Crystal	Space group	Method	Computed band-gap energy [eV]	measured
CaFe₂Se₄	C2/c, no. 15	r²SCAN	0.85	-
ordered Ba₀.₅Sr₀.₅InGe	P6₃/mmc, no. 194	r²SCAN	0.00	-
SrCa₂F₆	Immm, no. 71	HSE	9.32	-
Al₃O₄F	Cc, no. 9	r²SCAN	6.36	-
NaAuF₂	P6₂22, no. 180	HSE	2.49	-
Na₅ScO₄	Pmmn, no. 59	HSE	4.19	-
Cs₂KSbBr₆	Fm3̄m, no. 225	DD-r2SCANH with spin-orbit coupling	4.70	-
Re₃GeAs₆	R3̄m, no. 166	HSE	1.21	-
Pb₂Mg₅Se₇	R3̄m, no. 166	HSE	1.66	-
NaP	P212121	r2SCAN+rVV10	1.18	-
LuU₂O₆	P1̄, no. 2	r²SCAN	0.00	-
Mg3Al4Si3N10	P1	r²SCAN	4.62	-
ZnS₂O₇	C2, no. 5	HSE	6.76	-
Zr₂CuCd	Fm3̄m, no. 225	GGA-PBE	0.00	-
K₂Sn(NH₂)₆	R3̄, no. 148	r²SCAN	2.95	-
Li2Ge2Se5	C2	HSE	2.51	-
K₃CuS₂	P4₂/mcm, no. 132	HSEsol	2.87	-
Hf₃AlN	Cmcm, no. 63	r2SCAN+rVV10	0.00	-
CdC₂O₅	C2, no. 5	HSE	5.58	-
AgInSn₂S₆	P3̄1m, no. 162	HSE	1.54	-
KAlTe₂	C2/c, no. 15	HSEsol	2.82	-
LuHfO₂N	P2₁/m, no. 11	HSE	4.47	-
monoclinic FeGe	-	GGA-PBE	0.00	FeGe (hexagonal kagome (CoSn type), P6/mmm): band gap 0 eV (metallic, no gap)
LiMn2Fe4S8	P-42m	r²SCAN	0.00	-